Simulation summary

Q: What does DFT (r2SCAN) give for RbMnSb (P4/nmm)?
A: The volume is 32.1 Å³/atom.
As measured, RbMnSb (P4/nmm) has a volume of 31.60 Å³/atom (diffraction).

Q: What does CHGNet 0.3.0 (machine-learned potential) give for Ni2GeSi (P21/m)?
A: The volume is 12.9 Å³/atom.

Task: estimate the HSE06@PBE result for RbAlF4 (#127).
Answer: theoretical band gap 9.52 eV

Q: What does PBE+D3(BJ) give for MoReS2Se2 (#187) (+1.5% strain along [11-20], no Poisson relaxation)?
A: The mean distance to the nearest neighbour is 2.465 Å, the shortest distance from Mo to its first shell of neighbours is 2.402 Å and the longest distance from Mo to its first shell of neighbours is 2.412 Å.

Task: estimate the mBJ result for Cs3AgO (#194) ((10-10) biaxial strain, ε∥ = -3%, ε⊥ = 0).
Answer: theoretical smallest direct gap 2.035 eV

Q: What does DFT-PBE give for InGaO3 (R-3) (+3.6% biaxial strain in the (0001) plane)?
A: The theoretical smallest direct gap is 1.121 eV.
Measurements on unstrained InGaO3 (β-Ga2O3 type, C2/m) find a band gap of 3.3 eV (approximate).

Task: estimate the rSCAN result for a sheet of C (-0.5% uniaxial strain in its plane, at right angles to a shortest lattice vector).
Answer: lowest optical phonon at the zone centre (negative if imaginary) 897.9 cm⁻¹

Task: estimate the MACE-MPA-0 (machine-learned potential) result for t-Te (remark: doubtful: it relaxed to a cell whose proportions differ from the given one's by over 8%).
Answer: volume 32.6 Å³/atom
Measurements on it find a volume of 34.00 Å³/atom (diffraction).

Q: What does GFN1-xTB (tight binding) give for ordered Si0.5Ge0.5 (#119) (-1.6% equibiaxial strain in (001))?
A: The volume is 22.7 Å³/atom.

Task: estimate the GFN1-xTB (tight binding) result for MoNbS2Se2 (P3m1).
Answer: density of states within about 0.2 eV of the Fermi level 0.784 states/eV per atom

Q: What does DFT (r2SCAN) give for wurtzite BAs (#186) (remark: doubtful: it includes the strain energy of another functional's geometry)?
A: The formation energy is -0.10 eV/atom.

Q: What does vdW-DF-cx give for W4Cu3 (#42) (remark: doubtful: it includes the strain energy of another functional's geometry)?
A: The formation energy is 0.28 eV/atom.

Q: What does DFT-PBE give for ordered Si0.5Ge0.25Sn0.25 (#115) ((001) biaxial strain, ε∥ = +2.4%, ε⊥ = 0)?
A: The theoretical band gap is 0.00 eV.

Q: What does DFT-PBEsol give for LiAg2As (#225)?
A: The density is 7.585 g/cm³, the mean distance to the nearest neighbour is 2.766 Å, the lattice constant a is 6.388 Å and the mean distance from the As site to its 8 nearest neighbours is 2.766 Å.

Task: estimate the PET-OMat-S (machine-learned potential) result for CaTe (#216).
Answer: energy relative to the rocksalt structure 240.1 meV/atom

Q: What does LAK give for HfZrCN (#160) (at the lattice parameters of HfTaCN)?
A: The density of states within about 0.2 eV of the Fermi level is 0.202 states/eV per atom and the mean Fermi velocity is 9.675 10⁵ m/s.

Q: What does GLLB-SC give for AlGaHfMoO8 (Cm) (+1.2% biaxial strain in the (010) plane) (remark: doubtful)?
A: The hole mass (harmonic mean over directions) is 8.414 m_e.

Q: What does DFT-PBE give for ScRuGa2 (#225)?
A: The volume is 15.7 Å³/atom.

Task: estimate the CHGNet 0.3.0 (machine-learned potential) result for Si6C5Ge (#8) (-0.8% uniaxial deformation along [001]).
Answer: energy relative to the unstrained cell 0.385 meV/atom and uniaxial stress, positive in tension -1.218 GPa

Task: estimate the vdW-DF-cx+U result for ordered Mg0.5Zn0.5O (#65) (+1.6% equibiaxial strain in (001)).
Answer: volume 12.3 Å³/atom

Q: What does DFT-PBE give for fcc Cu (remark: doubtful)?
A: The density is 8.735 g/cm³.
In experiments on it, the density is 8.96 g/cm³ (fc cubic, 293 K).

Q: What does rev-vdW-DF2 give for ordered Zr0.5Hf0.5O2 (#115)?
A: The volume is 11.1 Å³/atom.

Task: estimate the DFT-PBE result for ordered Cs0.5Na0.5Cl (#166) (-1.5% equibiaxial strain in (0001)).
Answer: energy relative to the unstrained cell 1.465 meV/atom and mean in-plane stress, positive in tension -0.387 GPa

Q: What does DFT (r2SCAN) give for sigma-Ta2Al (P42/mnm) (at 10 GPa)?
A: The density of states within about 0.4 eV of the Fermi level is 0.548 states/eV per atom.